Compound & Space group & Case & Theory & Remark & net magnetization [Bohr magnetons per atom] & measured \\
\hline
D019 Fe3Ga & P6_3/mmc & - & DFT (PBEsol) & - & 1.58 & - \\
Fe2NiSe4(001) surface & C2/m & d_slab = 15.6 Å & N12 & - & 0.33 & - \\
InPd2Pu2 & P4/mbm & - & DFT-LDA & not the ground state & 2.12 & - \\
CoRhTaZn(110) surface & F-43m & d_slab = 8.5 Å & DFT (PBEsol) & - & 0.00 & - \\
MnSiSm(100) surface & P4/nmm & d_slab = 7.8 Å & DFT (PBEsol) & - & 2.70 & - \\
B4Pr & P4/mbm & - & r2SCAN+SOC & - & 0.41 & saturation moment per atom 0.42 μB (magnetization) \\
Tl2ReBr6 & C2/m & sheet, 2 layers & vdW-DF2 & not the ground state & 0.33 & - \\
GdRuO4 & P21/c & - & DFT (PBEsol) & not the ground state & 1.16 & - \\